crystal, symmetry, system, lab value, method, remark, result
monoclinic AgCd₂GaSe₂S₂, No. 8, (010) slab, -, r2SCAN+rVV10, -, surface energy γ 0.35 J/m2
rhombohedral GaAl₄As₅, No. 160, -, -, HSE06, -, calculated bandgap 2.08 eV
orthorhombic Au₂InGaTe₄, No. 49, -, -, r²SCAN, -, volume 32.0 Å^3/atom
monoclinic Ni₄TaNb₃Sb₄O₂₄, No. 3, "gap: HSE06, wavelength: 193, period: 100, width: 30, height: 170", -, "Meep, on r2SCAN+U with the gap of HSE06", -, wire-grid polarizer extinction ratio at 193 nm 51.5 dB; wire grid polarizer transmission (193 nm) 24 %
Hf4O5N2, I4cm, -, -, r²SCAN, -, volume 11.7 Å^3/atom
monoclinic Ca₄Ti₂Ta₃N₉, No. 10, -, -, PBEsol, -, bulk modulus K 215 GPa
rhombohedral In₆TeO₁₂, No. 148, -, -, HSE06, -, calculated bandgap 2.87 eV
CuNb3O8, P21/c, -, volume 11.67 Å³/atom (diffraction), r²SCAN, -, volume 11.6 Å^3/atom
tetragonal MgCd₂Sb₂, No. 137, -, -, r2SCAN+rVV10, -, magnetization M 0.00 μB/atom
monoclinic Zr₆BeAl₃C₈, No. 6, -, -, r2SCAN+rVV10, -, ΔHf -0.76 eV atom⁻¹
Ni5Al6O14, C2/m, -, -, r²SCAN, -, magnetization M 0.00 μB/atom
trigonal Li₂BaY₄Te₆, No. 156, -, -, "r2SCAN, for the best-conducting or the mean polarisation", above a zero of ε1 at 0.52 eV that is too damped to count, lowest plasmon energy (best-conducting or mean polarization) 13.87 eV
trigonal Ga₄Si₂As₂TeSe₃, No. 156, -, -, HSE06, -, calculated bandgap 1.21 eV
orthorhombic Sr₁₈PdTi₆Ge₂O₃₆, No. 69, -, -, r²SCAN, without LO-TO splitting, highest optical phonon frequency at Γ 815 cm^-1
tetragonal Cu₄TiS₄, No. 121, -, -, HSE06, -, calculated bandgap 2.48 eV
Ti2Cu3, I4/mmm, -, -, r²SCAN, -, bulk modulus K 147 GPa
Y3NiRh2, P-3m1, -, -, r²SCAN, -, ΔHf -0.68 eV atom⁻¹
cubic TiO₂, No. 225, -, TiO2 (phase not stated): band gap 3.04 eV, HSE06, -, calculated bandgap 2.63 eV
monoclinic K₃NaSn₄S₆, No. 8, -, -, r2SCAN+rVV10, -, volume 28.1 Å^3/atom
trigonal Bi₂Sb₄Te₉, No. 164, -, -, rev-vdW-DF2, -, magnetization M 0.00 μB/atom
hexagonal YZr₂B₆, No. 191, spin-orbit: if heavy, -, r²SCAN, -, "r2SCAN electron-phonon resistivity at room temperature in the lowest-resistivity direction, including any SOC correction 7.95 μΩ-cm; maximum-to-minimum directional resistivity ratio from r2SCAN with any spin-orbit coupling correction 2.39; r2SCAN Ziman electron-phonon resistivity at 77 K, SOC-corrected where applicable 0.53 μΩ-cm; r2SCAN phonon-limited temperature coefficient of resistivity α at room temperature with any correction for spin-orbit coupling 0.503 % per K; Drude scattering time τ at room temperature 26.1 fs; unscreened plasma frequency ωp from the r²SCAN functional 4.36 eV"
orthorhombic Pd₆Zn₇, No. 71, (110) slab, -, r²SCAN, -, electron work function 4.71 eV
monoclinic CoNi₄Zn₂Si₈, No. 12, non-spin-polarized, -, r²SCAN, -, modulus of elasticity in shear 50.8 GPa; elastic modulus (E) 138 GPa
hexagonal Ge₄W₃N₉, No. 187, -, -, r²SCAN, -, volume 11.3 Å^3/atom